formula; symmetry; case; functional; remark; result; measured
wurtzite HgTe; -; -; r2SCAN; -; volume 35.6 Å³ per atom; HgTe (F-43m): volume = 33.50 Å³/atom (diffraction)
HfSnO4 (hafnium tin oxide); R-3m; -; MACE-MPA-0 (machine-learned potential); -; volume 11.0 Å³ per atom; -
Na2HgO2 (sodium mercury oxide); I4/mmm; +1.6% biaxial strain in the (001) plane; GLLB-SC; -; electron effective mass 0.79 electron masses; -
NaBiHf2O6; I-42m; -; LAK; -; theoretical band gap 2.99 eV; -
La2TiFeO6; R-3; -1% biaxial strain in the (0001) plane; PBEsol; -; strain normal to the (0001) plane 1.085 %; -
La2CoCuSb4 (lanthanum cobalt copper antimonide); P-4m2; -; PBE; -; theoretical band gap 0.00 eV; -
ordered MnSe0.5Te0.5; P-6m2; +1.6% biaxial strain in the (0001) plane; r2SCAN; -; largest spin moment on one atom 4.270 μB; -
Pb2TiSnO6; P4mm; -; LAK; -; theoretical band gap 2.22 eV; -
h-TiAl2; -; +2.25% uniaxial strain along [001]; r2SCAN; -; density of states within about 0.2 eV of the Fermi level 0.394 states/eV per atom; -
GaSb2P2As; P3m1; -; PBE; doubtful: it relaxed to a cell whose proportions differ from the given one's by over 8%; density of states within about 0.2 eV of the Fermi level 0.201 states/eV per atom; -
3C-SiC; -; -; non-SCC DFTB (tight binding); -; energy relative to the R3m structure -5.89 meV/atom; -
WCr3O8; Cmmm; +1.6% biaxial strain in the (001) plane; PBEsol; -; theoretical band gap 0.00 eV; -
NiCu3Al4; P4/mmm; +0.75% biaxial strain in the (110) plane; PET-OMat-S (machine-learned potential); -; "energy relative to the unstrained cell 0.941 meV/atom; mean in-plane stress, positive in tension 1.566 GPa"; -
wurtzite CdS; P63mc; -0.8% uniaxial strain along [11-20]; PBE0; -; theoretical band gap 2.71 eV; unstrained CdS (greenockite, P63mc): band gap = 2.4 eV
TiSi5C6; P3m1; +1% uniaxial strain along [11-20]; PBEsol; -; volume 10.9 Å³ per atom; -
RbSbF6; R-3; +2.4% biaxial strain in the (10-10) plane, other dimensions held; PBEsol; -; "mean distance to the nearest neighbour 2.039 Å; shortest distance from Sb to its first shell of neighbours 1.910 Å; longest distance from Sb to its first shell of neighbours 1.911 Å"; -